Sn-doped SrTiO$_{3}$ perovskite (3 Sn replacing Ti per 8 f.u.), one quasi-random cell, stress-free, space group P1, pseudocubic axes a ≤ b ≤ c | LDA (remark: not checked against measurements) | cell length a: 3.897 Å | lattice constant b: 3.899 Å | lattice parameter c: 3.935 Å | V$_{f}$.u.: 59.77 Å³ | average inter-octahedral bond angle at the shared anions: 165.2 ° | largest cell-angle deviation Δθ$_{max}$ from 90°: 0.3 °
wurtzite Ga$_{0.75}$Sc$_{0.25}$N doped with 12.5% Lu on the cation sites, stress-free, one quasi-random Ga30Sc12Lu6N48 cell | PBEsol (remark: not checked against measurements) | a-axis lattice parameter: 3.346 Å | lattice constant c: 5.178 Å
Ba$_{3}$Ti$_{2}$O$_{7}$ (Ruddlesden-Popper), (001) film at -2% biaxial strain, space group I4/mmm, the ideal Ruddlesden-Popper cell's axes a ≤ b | LDA (remark: not checked against measurements) | cell length a: 3.868 Å | lattice constant b: 3.868 Å | lattice parameter c: 21.274 Å | V$_{f}$.u.: 159.16 Å³ | average inter-octahedral bond angle at the shared anions: 179.5 °
titanium-doped HfO$_{2}$ in the polar Pca2_1 phase, Ti on 6.25% of cation sites, (111) film at -2% biaxial strain, one quasi-random Hf30Ti2O64 cell | PBEsol (remark: not checked against measurements) | a-axis lattice parameter: 5.172 Å | b: 4.961 Å | lattice constant c: 4.993 Å
polar orthorhombic (Pca21) ZrO2 with Al on 6.25% of the cation sites and compensating vacancies on 1.56% of the O sites, (001) film at 0% biaxial strain, one quasi-random Zr30Al2O63 cell | r²SCAN+rVV10 (remark: not checked against measurements) | a-axis lattice parameter: 5.257 Å | b: 5.044 Å | lattice constant c: 5.070 Å
wurtzite AlN co-doped with Mg (4.17% of cation sites) and Ta (2.08% of cation sites), stress-free, one quasi-random Al45Mg2TaN48 cell | PBEsol (remark: not checked against measurements) | a-axis lattice parameter: 3.132 Å | lattice constant c: 4.994 Å
perovskite-phase SrTiO$_{3}$ with 2 aluminum substituted for titanium and 1 oxygen vacancy for every 4 formula units, lowest arrangement found, stress-free, space group P4/mmm, pseudocubic axes a ≤ b ≤ c | LDA (remark: not checked against measurements) | cell length a: 3.776 Å | lattice constant b: 3.776 Å | lattice parameter c: 3.852 Å | V$_{f}$.u.: 54.90 Å³ | average inter-octahedral bond angle at the shared anions: 171.7 °
TiO$_{2}$ in the rutile structure with Ga on 4 of the Ti sites and vacancies on 2 of the O sites in 8 formula units, lowest arrangement found, stress-free, space group P1, the ideal rutile cell's axes a ≤ b | PBEsol (remark: not checked against measurements; the rutile cell is probably only metastable) | cell length a: 4.533 Å | lattice constant b: 4.605 Å | lattice parameter c: 3.005 Å | V$_{f}$.u.: 31.35 Å³ | largest cell-angle deviation Δθ$_{max}$ from 90°: 0.6 °
polar orthorhombic (Pca21) HfO2 with Sr on 3.12% of the cation sites and compensating vacancies on 1.56% of the O sites, (111) film at +3% biaxial strain, one quasi-random Hf31SrO63 cell | r²SCAN (remark: not checked against measurements) | a-axis lattice parameter: 5.341 Å | b: 5.099 Å | lattice constant c: 5.129 Å
HfO$_{2}$ doped with 12.5% W (cation-site basis) in the polar orthorhombic Pca2_1 phase, with 6.25% cation vacancies (cation-site basis) as charge compensation, stress-free, one quasi-random Hf26W4O64 cell | HSE06 (remark: not checked against measurements) | a-axis lattice parameter: 5.309 Å | b: 5.012 Å | lattice constant c: 5.078 Å
cubic GaP (F-43m, cubic) | r²SCAN | a-axis length: 5.452 Å [experiment: a = 5.451 Å (zincblende, 298 K)]
sphalerite-structure AlN:Er (25 at.% of cations), stress-free, one quasi-random Al36Er12N48 cell | r²SCAN (remark: not checked against measurements) | a-axis lattice parameter: 4.576 Å
(Zn, Si) co-doped layered hexagonal GaN with 16.7% Zn and 16.7% Si on the cation sites, layers held flat, stress-free, one quasi-random Ga32Zn8Si8N48 cell | PBEsol (remark: not checked against measurements) | a-axis lattice parameter: 3.281 Å | lattice constant c: 4.660 Å
cubic Ir$_{2}$Lu (Fd-3m, cubic) | r²SCAN | a-axis length: 7.464 Å [experiment: a = 7.46 Å (diffraction)]
wurtzite AlN doped with 25% Gd on the cation sites, stress-free, one quasi-random Al36Gd12N48 cell | HSE06 (remark: not checked against measurements) | a-axis lattice parameter: 3.292 Å | lattice constant c: 5.163 Å
wurtzite GaN with Mg on 8.33% of the cation sites and Nb on 4.17% of the cation sites, stress-free, one quasi-random Ga42Mg4Nb2N48 cell | PBEsol (remark: not checked against measurements) | a-axis lattice parameter: 3.209 Å | lattice constant c: 5.202 Å